At the PBE+D3(BJ) level, Pt2TeSe3 (P2/m) shows a calculated bandgap of 0.00 eV.
At the DFT (PBEsol) level, the (110) facet of B1 ZrN (4.9 Å film) shows a calculated bandgap of 0.00 eV. In experiments on bulk ZrN (Fm-3m), the band gap is 0 eV (a metal, no gap).
According to DFT (PBE), Ag3In2BiO6 (C2/m) has a calculated bandgap of 1.78 eV.
According to HSE06@PBE, the (11-20) facet of CdZnS2 (P3m1) (8.0 Å film) has a calculated bandgap of 3.07 eV.